First-principles data

We ran PBE on LiPdSi2 in Cmcm, orthorhombic and found that its average volume per atom is 16.3 A^3/atom. We ran rigid-ion Morse (force field) on ordered Ge0.25Si0.75O2 in C2, monoclinic (+0.8% uniaxial strain along [010]) and found that its average volume per atom is 14.7 A^3/atom. When CoFeSe2 in P-4m2, tetragonal is calculated with rev-vdW-DF2, the average volume per atom is 17.9 A^3/atom. When Rb2NaScF6 in Fm-3m, cubic is calculated with r2SCAN, the average volume per atom is 15.7 A^3/atom. Experimentally, unstrained NaCO2 (P21/c) has a volume of 11.92 Å³/atom (295 K, diffraction). When NaCO2 in P2_1/c, monoclinic (+1% uniaxial strain along [010]) is calculated with PBEsol, the average volume per atom is 11.9 A^3/atom. We ran r2SCAN on Sr2ZrTiO6 in Pmm2, orthorhombic and found that its average volume per atom is 13.3 A^3/atom. Measurements on unstrained PdSe2 (Pbca) find a volume of 21.20 Å³/atom (diffraction). When cubic palladium diselenide (-0.8% biaxial strain in the (111) plane) is calculated with PET-MAD-S 1.6 (machine-learned potential), the average volume per atom is 20.3 A^3/atom. When In2TaNbO8 in I-4m2, tetragonal is calculated with LDA, the average volume per atom is 11.9 A^3/atom. We ran PBE on MgZnIn4O8 in F-43m, cubic (at 3 GPa) and found that its average volume per atom is 12.9 A^3/atom. Experiment gives Si (Fd-3m) a volume of 20.02 Å³/atom (298 K, diffraction). When silicon-XII is calculated with WC, the average volume per atom is 17.9 A^3/atom. When chalcostibite-type copper antimony diselenide (-1% biaxial strain in the (010) plane) is calculated with PBE, the average volume per atom is 24.2 A^3/atom. In the lab, TiB2 (P6/mmm) shows a volume of 8.59 Å³/atom (diffraction). When hexagonal titanium diboride is calculated with LAK, the average volume per atom is 8.7 A^3/atom. Measurements on unstrained SiC (F-43m) find a volume of 10.35 Å³/atom (diffraction). When 3C-SiC in F-43m (-1% biaxial strain in the (111) plane) is calculated with rSCAN, the average volume per atom is 10.1 A^3/atom. We ran PBE on NbMoCN in P3m1, trigonal and found that its average volume per atom is 10.8 A^3/atom. Experimentally, unstrained BiSe (Fm-3m) has a volume of 26.87 Å³/atom (diffraction). We ran GFN1-xTB (tight binding) on nevskite (bismuth monoselenide) in P-3m1, trigonal (+0.5% biaxial strain in the (0001) plane) and found that its average volume per atom is 26.8 A^3/atom. As measured, HfO2 (P21/c) at ambient pressure has a volume of 11.53 Å³/atom (diffraction). We ran MACE-MPA-0+D3(BJ) (machine-learned potential) on rutile hafnium oxide (at 6 GPa) and found that its average volume per atom is 12.2 A^3/atom. When Pd3NiGe2Si2 in Pm, monoclinic (+2% biaxial strain in the (001) plane) is calculated with PBE, the average volume per atom is 15.6 A^3/atom. We ran revPBE on Zr3VTi4Si8 in Pmm2, orthorhombic and found that its average volume per atom is 16.2 A^3/atom. When TiNbS4 in R-3m is calculated with PBEsol, the average volume per atom is 15.9 A^3/atom. When spinel Y2CdS4 in Fd-3m (at 1 GPa) is calculated with PBEsol, the average volume per atom is 24.3 A^3/atom. When CSiO4 in F-43m, cubic is calculated with r2SCAN, the average volume per atom is 13.2 A^3/atom. When Sr2ZrHfO6 in P4/mmm, tetragonal (at 8 GPa) is calculated with MACE-MPA-0 (machine-learned potential), the average volume per atom is 13.8 A^3/atom. Experiment gives unstrained BaS (Fm-3m) a volume of 32.58 Å³/atom (diffraction). We ran PBEsol on rock salt barium sulfide (-1% uniaxial strain along [001]) and found that its average volume per atom is 31.7 A^3/atom. Measurements on unstrained MoP (P-6m2) find a volume of 14.35 Å³/atom (diffraction). When MoP in P-6m2 (-0.5% biaxial strain in the (0001) plane) is calculated with PET-MAD-S 1.6 (machine-learned potential), the average volume per atom is 14.3 A^3/atom.